Computed values

La-Y-Rh-In compound LaYRh2In4 [Amm2, no. 38], superlattice, 1/1 stacking by PET-OMat-S (machine-learned potential) → formation energy from the elements -0.64 eV atom⁻¹
A15 Mo3Ga [Pm-3n] by DFT-PBEsol → formation energy from the elements -0.20 eV atom⁻¹; vs lab value: formation enthalpy -66.4 kJ/mol (powder, high-temperature direct synthesis calorimetry)
Zr2NbVC2N2 [P2/m, no. 10], superlattice, 2/2 stacking by DFT-r2SCAN → formation energy from the elements -1.10 eV atom⁻¹
A15 Ta3Pt by DFT-PBEsol → formation energy from the elements -0.42 eV atom⁻¹
hafnium zirconium zinc nitride (HfZrZnN) [C2/m, no. 12], superlattice, 2/2 stacking by SG4 (remark: doubtful: it includes the strain energy of another functional's geometry) → formation energy from the elements -1.11 eV atom⁻¹
pyrite-type PdSe2 by WC (remark: doubtful: it includes the strain energy of another functional's geometry) → formation energy from the elements -0.30 eV atom⁻¹
calcium lanthanum telluride (CaLaTe2) [P4/mmm, no. 123] by DFT-PBEsol → formation energy from the elements -1.60 eV atom⁻¹
Fe4Co2SiGe [P-4m2, no. 115], superlattice, 1/1 stacking by DFT-PBEsol → formation energy from the elements -0.32 eV atom⁻¹
La2Lu2SiGeO [I4mm], 1 + 1 superlattice by DFT (LDA) (remark: doubtful: it includes the strain energy of another functional's geometry) → formation energy from the elements -1.50 eV atom⁻¹
Li3AgH4Se4 [P2] by PET-OMat-S (machine-learned potential) → formation energy from the elements -0.51 eV atom⁻¹
Ti2AgAu [Pmm2], 1 + 1 superlattice by MACE-MPA-0 (machine-learned potential) → formation energy from the elements -0.15 eV atom⁻¹
USi2 [I41/amd] by PET-OMat-S (machine-learned potential) → formation energy from the elements -0.33 eV atom⁻¹; vs lab value: formation enthalpy -128.1 kJ/mol (tellurium reaction calorimetry)
Pd3In [Pm-3m] by DFT (LDA) (remark: doubtful: it includes the strain energy of another functional's geometry) → formation energy from the elements -0.43 eV atom⁻¹; vs lab value: Pd3In (I4/mmm): formation enthalpy -212.6 kJ/mol (powder, 320 K, liquid-tin solution calorimetry)
SnPbSb2O4ICl [Cm, no. 8], superlattice, 2/2 stacking by DFT-HSE06 → formation energy from the elements -1.14 eV atom⁻¹
TaTeS3 [Ama2, no. 40] by DFT-HSE06 → formation energy from the elements -0.58 eV atom⁻¹
Pt-Sn-Pb compound Pt6SnPb [Fm-3m, no. 225], superlattice, 1/1 stacking by PET-OMat-S (machine-learned potential) → formation energy from the elements -0.22 eV atom⁻¹
magnesium zinc carbide (MgZnC3) [P2/c, no. 13], superlattice, 2/2 stacking by DFT-PBEsol → formation energy from the elements 0.43 eV atom⁻¹
zirconium titanium sulfide (ZrTiS2) [Pmmn, no. 59], superlattice, 2/2 stacking by DFT-r2SCAN → formation energy from the elements -1.65 eV atom⁻¹
chromium molybdenum phosphide (CrMoP2) [P-3m1, no. 164], superlattice, 3/3 stacking by MACE-MPA-0 (machine-learned potential) → formation energy from the elements -0.56 eV atom⁻¹
Sc-Ag-Cu-Ga compound ScAgCuGa [F-43m, no. 216] by DFT-HSE06 → formation energy from the elements -0.34 eV atom⁻¹
ZnGa2Se2S2 [Cmm2, no. 35], superlattice, 1/1 stacking by PET-OMAD-S (machine-learned potential) → formation energy from the elements -0.68 eV atom⁻¹
zirconium hafnium titanium silicide (Zr2HfTiSi4) [Pm, no. 6], superlattice, 1/1 stacking by PET-MAD-S 1.6 (machine-learned potential) → formation energy from the elements -0.89 eV atom⁻¹
Li-Cd-Ag compound Li2Cd2Ag [P4/n, no. 85], superlattice, 2/2 stacking by DFT-PBEsol → formation energy from the elements -0.19 eV atom⁻¹
NbMoCN [P-6m2, no. 187], superlattice, 4/4 stacking by DFT-PBEsol → formation energy from the elements -0.54 eV atom⁻¹
Ta-Zr-In-Al compound TaZrInAl [P4mm, no. 99] by DFT-PBEsol → formation energy from the elements -0.21 eV atom⁻¹
BaCaSTe [P21/m, no. 11] by DFT (LDA) (remark: doubtful: it includes the strain energy of another functional's geometry) → formation energy from the elements -2.05 eV atom⁻¹
CdHgC2N4 [R-3m, no. 166], superlattice, 2/2 stacking by DFT-r2SCAN → formation energy from the elements 0.21 eV atom⁻¹
tantalum niobium telluride (Ta3Nb3Te2) [R-3, no. 148], superlattice, 2/2 stacking by DFT-HSE06 → formation energy from the elements -0.18 eV atom⁻¹
Pb2Cd2S3Se [R3m, no. 160] by DFT-r2SCAN → formation energy from the elements -0.67 eV atom⁻¹
Nb-Ti-Mo-Co compound NbTiMoCo [P4mm, no. 99] by PET-OMat-S (machine-learned potential) → formation energy from the elements -0.15 eV atom⁻¹
Ba2HFI2 [P-4m2], 1 + 1 superlattice by PET-MAD-S 1.6 (machine-learned potential) → formation energy from the elements -2.42 eV atom⁻¹
SnMgSeTe [P63mc, no. 186] by DFT-r2SCAN → formation energy from the elements -0.73 eV atom⁻¹